crystal & symmetry & case & functional & remark & total magnetic moment per atom [μB/atom] & lab value \\
\hline
VAu$_{7}$ & #139 & with the lattice vectors of VPd$_{7}$ & GGA-PBEsol & - & 0.3 & - \\
MnPdSeS$_{3}$ & #8 & uniaxially strained by +0.8% along [010] & DFT-LDA & - & 0.4 & - \\
LiMnIrO$_{6}$ & #149 & - & HSE & doubtful & 0.1 & - \\
PtCo$_{2}$ & #227 & noncoplanar tetrahedral spin state & DFT-LDA & - & 0.0 & - \\
RhNiCuPt2 & P3m1 & at 3 GPa & GGA-PBEsol & - & 0.3 & - \\
MnFeS$_{2}$ & #115 & - & HSEsol & doubtful & 0.2 & - \\
Co$_{3}$Pd$_{2}$Pt$_{3}$ & #156 & - & HSE03 & - & 1.0 & - \\
SnReSe$_{4}$ & #12 & - & DFT-LDA & - & 0.1 & - \\
ZrMoSe2Te2 & P2/m & - & r2SCAN+rVV10 & - & 0.3 & - \\
Ag$_{2}$PuCl$_{6}$ & #12 & - & v2-sregTM & - & 0.4 & - \\
FeRhPd & #129 & - & r²SCAN & - & 1.2 & - \\
MnCo$_{2}$Sn & #139 & - & BLYP & not the ground state & 0.0 & MnCo2Sn (Fm-3m): saturation moment per atom 1.27 μB (saturation magnetisation) \\
Ni4Si & P4/nmm & on the lattice of Pt4Si & r²SCAN & - & 0.3 & - \\
FeTl$_{2}$ & #141 & - & r²SCAN & - & 0.9 & - \\
FeZn6 & Fm-3m & +1% biaxial strain in the (111) plane & r²SCAN & - & 0.2 & - \\
Ti$_{3}$VS$_{6}$ & #148 & - & HSE & - & 0.2 & - \\
MoAl$_{2}$SbO$_{8}$ & #65 & - & PBEsol+SOC & not the ground state & 0.1 & - \\
Ir$_{2}$CoPtSi$_{2}$ & #156 & - & GGA-PBEsol & - & 0.1 & - \\
LaCuF6 & R-3 & - & r²SCAN & - & 0.2 & - \\
MnSnSe4 & P2/m & spins up-up-down-down & rVV10 & - & 0.0 & - \\
LiLa$_{2}$FeO$_{6}$ & #148 & ε$_{biax}$ = -2% in the (11$\bar{2}$0) plane & r2SCAN+rVV10 & not the ground state & 0.3 & - \\
antifluorite K$_{2}$ReCl$_{6}$ & - & uniaxially strained by +3% along [001] & HSE & not the ground state & 0.3 & - \\
Ru$_{3}$CoPtNi & #99 & - & r²SCAN & - & 0.5 & - \\
NiGe3S4 & Pmmm & on the lattice of SnGe3S4 & MS2 & - & 0.2 & - \\
KRuO3 & P21/c & +1% biaxial strain in the (001) plane & DFT-LDA & doubtful: the k-mesh, or the interpolation on it, may be too coarse & 0.0 & - \\
beta-FeB & #62 & - & HSE & - & 1.4 & net moment 0.55 μB/atom (from magnetic isotherms, on a polycrystal) \\
Zr$_{2}$Mo$_{2}$CrC$_{5}$ & #160 & [0001] axis strained by +2%, remaining dimensions unchanged & GGA-PBEsol & - & 0.2 & - \\
WCr$_{2}$PtC & #123 & - & HSE03 & - & 0.0 & - \\
Ir$_{3}$Co$_{4}$Rh & #99 & - & GGA-PBEsol & - & 0.7 & - \\
AgNi2IO6 & R3 & -2% biaxial strain in the (0001) plane & GGA-PBEsol & not the ground state & 0.4 & - \\
CrBrI2 & Cmcm & - & HSE & not the ground state & 0.8 & - \\
ScVTa$_{2}$O$_{8}$ & #3 & ε$_{biax}$ = +1.5% in the (001) plane & HSE & - & 0.2 & - \\